First-principles data

compound	space group	functional	result	experiment
Cd2ZnTe2Se	Cmc21	HSE06 with spin-orbit coupling	HSE06 band gap including spin-orbit coupling 1.62 eV; valence-band-edge spin splitting calculated with HSE06 0.000 meV; linear spin-splitting coefficient at the valence band maximum (HSE06) 0.05 eV Å; Rashba contribution to the spin texture at the valence band edge (HSE06) 81 %; uniaxial share of the spin texture around the valence band maximum, calculated with HSE06 90 %; overall proportion of VBM spin polarization along one axis from HSE06 87 %	-
ordered InAs0.75P0.25	Pmm2	HSE06 with spin-orbit coupling	HSE06 band gap including spin-orbit coupling 0.54 eV; split-off energy Δ0 at the valence-band maximum in HSE06 0.330 eV; valence-band-edge spin splitting calculated with HSE06 0.000 meV; linear spin-splitting coefficient at the valence band maximum (HSE06) 0.01 eV Å; Rashba contribution to the spin texture at the valence band edge (HSE06) 0.00 %; HSE06 spin splitting at the conduction band minimum 0.000 meV	-
Ag2CdSiS4	I-42m	HSE06 with spin-orbit coupling	HSE06 band gap including spin-orbit coupling 2.11 eV; valence-band-edge spin splitting calculated with HSE06 3 meV; linear spin-splitting coefficient at the valence band maximum (HSE06) 0.14 eV Å; Rashba contribution to the spin texture at the valence band edge (HSE06) 14 %; uniaxial share of the spin texture around the valence band maximum, calculated with HSE06 85 %; overall proportion of VBM spin polarization along one axis from HSE06 50 %	Ag2CdSiS4 (Pmn21): band gap 2.56 eV (powder, diffuse reflectance)